First-principles data

V2WFe (space group Fm-3m, No. 225), (110) face, 4.2 Å slab; DFT-HSE06; calculated band gap 0.0 eV
YbRu2Ge2 (space group I4/mmm, No. 139), (100) face, 10.5 Å slab; DFT (LDA) (remark: doubtful); density of states within about 0.2 eV of the Fermi level 0.555 states/eV per atom
Bi2PoSe2 (space group R3m, No. 160), 2D slab, 2-layer; HISS; electron effective mass 0.10 electron masses
ordered ScSBr0.5I0.5 (space group Pmm2, No. 25); rVV10 (remark: without LO-TO splitting); highest zone-center phonon 322 cm⁻¹
Zr5Sn3Si (space group P6_3/mcm, No. 193), neutral tin-on-silicon antisite (Sn(Si)), supercell of 36 atoms; HSE12; density of states within about 0.4 eV of the Fermi level 0.401 states/eV per atom
Nb4VSn2 (space group R-3m, No. 166), (10-11) face, 8.0 Å slab; DFT-PBEsol; magnetic moment 0.0 μB per atom
TiPt4S3Se7 (space group P3m1, No. 156), neutral selenium-on-sulfur antisite (Se(S)) (site 3 of 3), supercell of 45 atoms; N12 (remark: doubtful: the average over energy may be far from the value at the Fermi level itself, and can even change the other way); density of states within about 0.4 eV of the Fermi level 0.260 states/eV per atom
Co2PdNi2 (space group R-3m, No. 166); PET-OMat-S (machine-learned potential); bulk modulus 191 GPa
TiNiSi (space group P-62m, No. 189), (10-10) face, 5.2 Å slab; DFT-HSE06; density of states within about 0.2 eV of the Fermi level 0.495 states/eV per atom
Mg9Si5 (space group P63/m), Au substituting for Si (site 3 of 3), 1 in 10; DFT-r2SCAN; density of states within about 0.4 eV of the Fermi level 0.223 states/eV per atom
ordered Cs0.5K0.5VN2 (space group I-4m2, No. 119); DFT-HSE06; volume 17 Å³ per atom
Hf2Cu2GeSiBiSb (space group I2_12_12_1, No. 24); DFT-r2SCAN; density of states within about 0.4 eV of the Fermi level 0.242 states/eV per atom; energy of mixing from Hf2Cu2GeSiSb2 and Hf2Cu2GeSiBi2 in the P-4m2 structure 4.083 meV/atom
LiCu2Si (space group Fm-3m, No. 225); HSE12s; calculated band gap 0.0 eV
rosiaite-type manganese(II) antimonate, (11-20) face, 10.4 Å slab; HSE12s; calculated band gap 2.2 eV; vs observed: MnSb2O6 (P321): band gap = 1.78 eV (nanostructure, photoacoustic spectroscopy)
ordered AlAs0.375Sb0.625 (space group Pm, No. 6), phosphorus-for-antimony substitution (P(Sb)) (site 2 of 4), 1 out of 20; DFT-r2SCAN; substitution energy -0.7 eV
AgCuSn (space group F-43m, No. 216), (110) face, 6.4 Å slab; optB86b-vdW (remark: doubtful: it includes the strain energy of another functional's geometry); surface energy 1.0 J/m²
molybdenum diphosphide (space group Cmc2_1, No. 36), (100) face, 7.8 Å slab; PET-OMAD-S (machine-learned potential); surface energy 2.4 J/m²
K2ZrCl4Br2 (space group I4/m); DFT-r2SCAN; formation energy -2.1 eV per atom
PtSbTe (space group P2_13, No. 198), (001) face, 6.5 Å slab; r²SCAN+SOC (remark: doubtful: the cells may differ in a second way, such as a distortion that only some of them made, so their differences needn't come from the stated change); density of states within about 0.2 eV of the Fermi level 0.818 states/eV per atom
Zr2N2O (space group I4/mmm, No. 139); DFT-HSE06; lattice constant a 3.998 Å; lattice constant c 11.02 Å; density 4.271 g/cm³; mean distance to the nearest neighbour 2.034 Å; mean distance from Zr to its 5 nearest neighbours 2.113 Å
RhNi5Cu6 (space group P2/m, No. 10); DFT-HSE06 (remark: doubtful: the cells may be in different spin or electronic states, so their differences needn't come from the stated change); spin polarisation near the Fermi level -19.66 %; largest spin moment on one atom 1.012 μB
IrRh4 (space group R-3m, No. 166), (10-11) face, 4.6 Å slab; DFT-HSE06; calculated band gap 0.0 eV
Sc4SiS3 (space group I4/mmm, No. 139), tellurium-for-sulfur substitution (Te(S)) (site 1 of 2), 1 out of 12; DFT-r2SCAN; substitution energy 2.3 eV
SrCuMnGe2 (space group I-4m2), (100) surface, 6.3 Å film; DFT-HSE06; density of states within about 0.2 eV of the Fermi level 0.240 states/eV per atom; largest spin moment on one atom 4.094 μB